La₂LiO₆Ru (C2/m) by DFT (r2SCAN) (remark: not the ground state; doubtful) → CBM effective mass 1.22 m_e
MgHg3S4 (C2/m) by hybrid DFT (HSE06) → average Hg-site bond length (6 nearest neighbors) 2.882 Å
Ge₃S₄Se₂ (C2/m) by rev-vdW-DF2 (remark: without LO-TO splitting) → highest phonon wavenumber at q = 0 (without LO–TO splitting) 347 cm-1
MgRuY₂ (P4/mmm) by DFT (PBEsol) → elastic modulus C13 44.27 GPa, elastic modulus C33 52.79 GPa, elastic modulus C44 33.36 GPa, direction-averaged Drude plasma frequency 3.728 eV, bare in-plane plasma frequency ωp,ab 3.466 eV, c-axis Drude plasma frequency 4.204 eV
Ga₄In₂P₃Sb₃ (P3m1), same cell size and shape as In₂Ga₄As₃Sb₃ by PET-OMat-S (machine-learned potential) (remark: without LO-TO splitting) → highest phonon wavenumber at q = 0 (without LO–TO splitting) 314 cm-1
Ag₄Pd₄Pt (I4/mmm), +2% [001] uniaxial strain, lateral dimensions fixed by DFT (r2SCAN) → calculated VBM–CBM gap 0.0 eV
ordered Ga₀.₂₅Al₀.₇₅As₀.₇₅Sb₀.₂₅ (Cm), under biaxial strain of -1.5% in the (100) plane, other dimensions fixed by SevenNet-l3i5 (machine-learned potential) → E_strain 5.212 meV per atom, mean in-plane normal stress in the tension-positive convention -2.281 GPa
Hf₂RhTa₃ (R-3m) by DFT (PBEsol) → lowest zone-center optical phonon frequency (negative if imaginary) 79.94 cm-1, phonon contribution to the basal-plane electrical resistivity at 300 K 27.43 μΩ·cm, phonon-limited resistivity along the c axis at 300 K 16.84 μΩ·cm, electron-phonon coupling strength λ 0.222, electron mean free path (EMFP) at 300 K 9.914 nm
PdSbSr (P6₃/mmc) by r2SCAN+rVV10 → density of states N(E) averaged over approximately EF ± 0.2 eV 0.754 states/eV per atom
ordered GeS₀.₂Se₀.₂Te₀.₆ (Cm) by DFT (r2SCAN) → lowest zone-center optical phonon frequency (negative if imaginary) 38.89 cm-1
CdF₆GaIn (P312), +2.4% equibiaxial strain in (0001) by hybrid DFT (HSE06) → calculated VBM–CBM gap 3.5 eV
Al₂GaN₃ (P-3m1) by DSH → calculated VBM–CBM gap 4.9 eV; vs measured: Al2GaN3 (alloy, P63mc): band gap 4.87 eV (film, optical transmittance and reflectance)
CGeSi₆Sn₄ (P1) by N12 (remark: doubtful: it includes the strain energy of another functional's geometry) → formation energy per atom 0.3 eV per atom
F₂SeTh (Pmmn) by DFT (r2SCAN) → orientationally averaged effective hole mass (harmonic average) 0.519 m_e
Co₄V₃Zn (R-3m), same cell size and shape as Ti₃Co₄Zn by BEEF-vdW → density of states N(E) averaged over approximately EF ± 0.2 eV 0.789 states/eV per atom, electron spin polarization in an energy window around EF 91.02 %, maximum site-projected spin moment 1.242 Bohr magnetons
ordered CeMnSi₀.₅Ge₀.₅ (P4mm) by PET-OMat-S (machine-learned potential) → volume per atom 19 Å³ per atom